At the r2SCAN level, Hf2Nb4Al3C3 (hafnium niobium aluminum carbide) (space group C2/c, monoclinic) shows a states at the Fermi level per eV per atom of its element (Hf 5d) of 0.38, a states at the Fermi level per eV per atom of its element (Nb 4d) of 0.56, a states at the Fermi level per eV per atom of its element (Al 3p) of 0.14 and a states at the Fermi level per eV per atom of its element (C 2p) of 0.067.
At the r2SCAN level, the Sc-Ti-Zn compound Sc2Ti3Zn2 (space group R3m, rhombohedral) shows a unscreened plasma energy of free electrons of 1.79 eV, a lowest plasmon of 14.15 eV, a sunlight absorbed by an opaque piece of 42 %, a daylight through a 10 nm film of 20 %, a width of hyperbolic range of 0.00 eV and a mean interband ε2 from 800 to 2500 nm of 40.
According to r2SCAN+U+rVV10, C8H16Mn3N6O16 (space group P-1, triclinic) has a gap slope with pressure of -152 meV/GPa, a calculated gap slope with log volume of 3.84 eV, a calculated least direct gap slope with log volume of 4.04 eV, a log moment slope with log volume of 0.01 and a hydrostatic bulk modulus of 25.3 GPa.
At the r2SCAN+U level, ramsdellite manganese dioxide shows a largest spin moment within a sphere of 2.59 μB, a mean spin splitting in the top 1 eV of filled states of 0.028 eV and a mean spin splitting in the bottom 1 eV of empty states of 0.024 eV. Experiment gives MnO2 (rutile, P42/mnm) an ordered moment of 2.34 μB (for Mn, neutron scattering).
At the r2SCAN level, the Ba-Pt-Zn compound Ba3Pt2Zn9 (space group Immm, orthorhombic) shows an absorption of a small sphere in water (400 to 700 nm) of 24 μm²/μm³ and an absorption of a small sphere in water (700 to 1350 nm) of 6.5 μm²/μm³.
At the HSE06 level, Ca3NaSb2H (space group Immm, orthorhombic) shows a calculated band gap of 1.55 eV.
At the r2SCAN+U level, SrLaCoFeO6 (space group Cm) shows a formation energy of -2.40 eV per atom.
At the r2SCAN level, SrCaZnAsP (space group Cmc21) shows a field gradient Vzz (As) of -10.8 ×10²¹ V/m², a field gradient's asymmetry (As) of 0.39, a quadrupole coupling size (As) of 80.9 MHz, a highest NQR line (As) of 41.5 MHz, a field gradient Vzz (P) of 5.16 ×10²¹ V/m² and a field gradient's asymmetry (P) of 0.64.